Simulation summary

| crystal | space group | functional | result | experimental value |
|---|---|---|---|---|
| Cd2Zn3S3Se2 | R3m | PET-OMat-S (machine-learned potential) | isotropic shear modulus μ (Hill approximation) 22.83 GPa; polycrystalline Young's modulus (Hill) 60.22 GPa; second-order elastic constant C11 83.75 GPa; second-order elastic constant C12 40.84 GPa; second-order elastic constant C13 35.39 GPa; second-order elastic constant C33 109.4 GPa | - |
| SrCa2NAs | P4/mmm | PET-OMAD-S+D3(BJ) (machine-learned potential) | isotropic shear modulus μ (Hill approximation) 55.38 GPa; polycrystalline Young's modulus (Hill) 129.7 GPa; second-order elastic constant C11 158.2 GPa; second-order elastic constant C12 24.05 GPa; second-order elastic constant C13 19.03 GPa; second-order elastic constant C33 150.4 GPa | - |
| In3GaN2As2 | Amm2 | PET-OMAD-S (machine-learned potential) | isotropic shear modulus μ (Hill approximation) 28.24 GPa; polycrystalline Young's modulus (Hill) 76.20 GPa; Poisson's ratio ν_H in the Hill approximation 0.349; Vickers hardness H_V from an empirical formula 4.265 GPa; longitudinal wave velocity of the polycrystalline aggregate 4.449 km s⁻¹; transverse wave speed c_T in a polycrystalline solid 2.143 km s⁻¹ | - |
| lead magnesium tin selenide Pb2MgSn3Se6 | C2/m | MACE-MPA-0 (machine-learned potential) | isotropic shear modulus μ (Hill approximation) 16.34 GPa; polycrystalline Young's modulus (Hill) 42.92 GPa; Poisson's ratio ν_H in the Hill approximation 0.314; longitudinal wave velocity of the polycrystalline aggregate 3.095 km s⁻¹; transverse wave speed c_T in a polycrystalline solid 1.612 km s⁻¹; Debye temperature from elastic constants 177.0 K | - |
| Mg2Cd2S3Se | R3m | PET-OMat-S (machine-learned potential) | isotropic shear modulus μ (Hill approximation) 17.49 GPa; polycrystalline Young's modulus (Hill) 47.09 GPa; second-order elastic constant C11 79.53 GPa; second-order elastic constant C12 39.34 GPa; second-order elastic constant C13 34.13 GPa; second-order elastic constant C33 84.80 GPa | - |
| Nb2VRh intermetallic | P4/mmm | PET-OMat-S (machine-learned potential) | isotropic shear modulus μ (Hill approximation) 57.38 GPa; polycrystalline Young's modulus (Hill) 157.0 GPa; second-order elastic constant C11 261.3 GPa; second-order elastic constant C12 175.8 GPa; second-order elastic constant C13 157.7 GPa; second-order elastic constant C33 274.6 GPa | - |
| cadmium tin telluride CdSn4Te5 | I4 | SevenNet-l3i5 (machine-learned potential) | isotropic shear modulus μ (Hill approximation) 12.66 GPa; polycrystalline Young's modulus (Hill) 33.91 GPa; second-order elastic constant C11 80.96 GPa; second-order elastic constant C12 27.24 GPa; second-order elastic constant C13 15.40 GPa; second-order elastic constant C33 50.85 GPa | - |
| TaV2Ru3Co3Pt3 | P-1 | PET-OMat-S (machine-learned potential) | isotropic shear modulus μ (Hill approximation) 147.9 GPa; polycrystalline Young's modulus (Hill) 366.9 GPa; maximum zone-centre vibrational frequency of the computational cell 254.0 cm-1; mixing energy relative to VRuCoPt and TaRuCoPt in the Pmmm structure 12.79 meV/atom; Poisson's ratio ν_H in the Hill approximation 0.240; longitudinal wave velocity of the polycrystalline aggregate 5.604 km s⁻¹ | - |
| barium cobalt silver carbide Ba2CoAgC | P4/mmm | MACE-MPA-0 (machine-learned potential) | isotropic shear modulus μ (Hill approximation) 17.35 GPa; polycrystalline Young's modulus (Hill) 45.99 GPa; second-order elastic constant C11 81.66 GPa; second-order elastic constant C12 16.02 GPa; second-order elastic constant C13 11.67 GPa; second-order elastic constant C33 170.1 GPa | - |
| Ta5Cu intermetallic | Cmmm | PET-OMat-S (machine-learned potential) | isotropic shear modulus μ (Hill approximation) 45.73 GPa; polycrystalline Young's modulus (Hill) 126.5 GPa; Poisson's ratio ν_H in the Hill approximation 0.384; longitudinal wave velocity of the polycrystalline aggregate 3.955 km s⁻¹; transverse wave speed c_T in a polycrystalline solid 1.718 km s⁻¹; Debye temperature from elastic constants 223.4 K | - |
| magnesium lutetium oxide MgLu3O | Pm-3m | MACE-MPA-0 (machine-learned potential) | isotropic shear modulus μ (Hill approximation) 37.33 GPa; polycrystalline Young's modulus (Hill) 97.04 GPa; second-order elastic constant C11 109.3 GPa; second-order elastic constant C12 66.51 GPa; second-order elastic constant C44 54.19 GPa; maximum zone-centre vibrational frequency of the computational cell 279.9 cm-1 | - |
| cesium rubidium potassium bromide CsRbK2Br4 | P2/m | PET-OMat-S+D3(BJ) (machine-learned potential) | isotropic shear modulus μ (Hill approximation) 6.85 GPa; polycrystalline Young's modulus (Hill) 17.62 GPa; Poisson's ratio ν_H in the Hill approximation 0.285; longitudinal wave velocity of the polycrystalline aggregate 2.664 km s⁻¹; transverse wave speed c_T in a polycrystalline solid 1.460 km s⁻¹; Debye temperature from elastic constants 142.0 K | - |
| Sn2Si4GeC | Cmm2 | PET-MAD-S 1.6 (machine-learned potential) | isotropic shear modulus μ (Hill approximation) 45.40 GPa; polycrystalline Young's modulus (Hill) 115.8 GPa; maximum zone-centre vibrational frequency of the computational cell 566.2 cm-1; mixing energy relative to Sn2Si5C and Sn2Ge5C in the Cmm2 structure -10.32 meV/atom; Poisson's ratio ν_H in the Hill approximation 0.275; Vickers hardness H_V from an empirical formula 6.856 GPa | - |
| K3Al2GaSb3H3 | Cm | DFT (PBEsol) | isotropic shear modulus μ (Hill approximation) 16.18 GPa; polycrystalline Young's modulus (Hill) 40.57 GPa; maximum zone-centre vibrational frequency of the computational cell 1542 cm-1; mixing energy relative to KAlSbH and KGaSbH in the R3m structure 1.463 meV/atom; Poisson's ratio ν_H in the Hill approximation 0.254; longitudinal wave velocity of the polycrystalline aggregate 3.839 km s⁻¹ | - |
| La2PtAgZn4 | Amm2 | SevenNet-l3i5 (machine-learned potential) | isotropic shear modulus μ (Hill approximation) 17.45 GPa; polycrystalline Young's modulus (Hill) 48.60 GPa; Poisson's ratio ν_H in the Hill approximation 0.392; longitudinal wave velocity of the polycrystalline aggregate 3.408 km s⁻¹; transverse wave speed c_T in a polycrystalline solid 1.434 km s⁻¹; Debye temperature from elastic constants 176.1 K | - |
| TaTi3Si2Ge2 | Pmmm | MACE-MPA-0 (machine-learned potential) | isotropic shear modulus μ (Hill approximation) 49.41 GPa; polycrystalline Young's modulus (Hill) 132.6 GPa; Poisson's ratio ν_H in the Hill approximation 0.342; longitudinal wave velocity of the polycrystalline aggregate 5.454 km s⁻¹; transverse wave speed c_T in a polycrystalline solid 2.671 km s⁻¹; Debye temperature from elastic constants 356.2 K | - |
| Sc2AuIn intermetallic | P4/mmm | PET-MAD-S 1.6 (machine-learned potential) | isotropic shear modulus μ (Hill approximation) 31.25 GPa; polycrystalline Young's modulus (Hill) 82.38 GPa; second-order elastic constant C11 105.5 GPa; second-order elastic constant C12 52.55 GPa; second-order elastic constant C13 67.30 GPa; second-order elastic constant C33 94.98 GPa | - |
| MgCu2SnTe3Se | Cm | DFT (PBEsol) | isotropic shear modulus μ (Hill approximation) 18.37 GPa; polycrystalline Young's modulus (Hill) 49.25 GPa; Poisson's ratio ν_H in the Hill approximation 0.340; longitudinal wave velocity of the polycrystalline aggregate 3.726 km s⁻¹; transverse wave speed c_T in a polycrystalline solid 1.833 km s⁻¹; Debye temperature from elastic constants 202.3 K | - |
| lithium cadmium iodide Li2CdI4 | Cmmm | DFT (PBEsol) | isotropic shear modulus μ (Hill approximation) 11.21 GPa; polycrystalline Young's modulus (Hill) 27.95 GPa; maximum zone-centre vibrational frequency of the computational cell 270.6 cm-1; Poisson's ratio ν_H in the Hill approximation 0.246; longitudinal wave velocity of the polycrystalline aggregate 2.578 km s⁻¹; transverse wave speed c_T in a polycrystalline solid 1.495 km s⁻¹ | - |
| epsilon-CoSi | - | r2SCAN meta-GGA | isotropic shear modulus μ (Hill approximation) 133.1 GPa; polycrystalline Young's modulus (Hill) 338.6 GPa; second-order elastic constant C11 420.2 GPa; second-order elastic constant C12 161.0 GPa; second-order elastic constant C44 135.5 GPa; Poisson's ratio ν_H in the Hill approximation 0.272 | C11 354.3 GPa (single crystal, 6.5 K, sound velocities), C12 131.3 GPa (single crystal, 300 K), C44 118.5 GPa (single crystal, 6.5 K, sound velocities) |
| magnesium tin telluride Mg3SnTe4 | R-3m | MACE-MPA-0 (machine-learned potential) | isotropic shear modulus μ (Hill approximation) 23.96 GPa; polycrystalline Young's modulus (Hill) 60.04 GPa; second-order elastic constant C11 69.38 GPa; second-order elastic constant C12 24.74 GPa; second-order elastic constant C13 26.41 GPa; second-order elastic constant C33 70.52 GPa | - |
| HgZnSe2 | Cm | Stillinger-Weber (force field) | isotropic shear modulus μ (Hill approximation) 22.47 GPa; polycrystalline Young's modulus (Hill) 59.75 GPa; Poisson's ratio ν_H in the Hill approximation 0.329; longitudinal wave velocity of the polycrystalline aggregate 3.564 km s⁻¹; transverse wave speed c_T in a polycrystalline solid 1.798 km s⁻¹; Debye temperature from elastic constants 204.4 K | - |
| Sb2Te2Se | Immm | DFT (PBEsol) | isotropic shear modulus μ (Hill approximation) 17.46 GPa; polycrystalline Young's modulus (Hill) 45.58 GPa; Poisson's ratio ν_H in the Hill approximation 0.305; longitudinal wave velocity of the polycrystalline aggregate 3.141 km s⁻¹; transverse wave speed c_T in a polycrystalline solid 1.663 km s⁻¹; Debye temperature from elastic constants 177.3 K | - |
| Co9NiIr2 intermetallic | P-62m | MACE-MPA-0 (machine-learned potential) | isotropic shear modulus μ (Hill approximation) 105.8 GPa; polycrystalline Young's modulus (Hill) 274.8 GPa; maximum zone-centre vibrational frequency of the computational cell 251.8 cm-1; mixing energy relative to Co3Ni and Co3Ir in the P-6m2 structure -19.33 meV/atom; Poisson's ratio ν_H in the Hill approximation 0.298; longitudinal wave velocity of the polycrystalline aggregate 5.648 km s⁻¹ | - |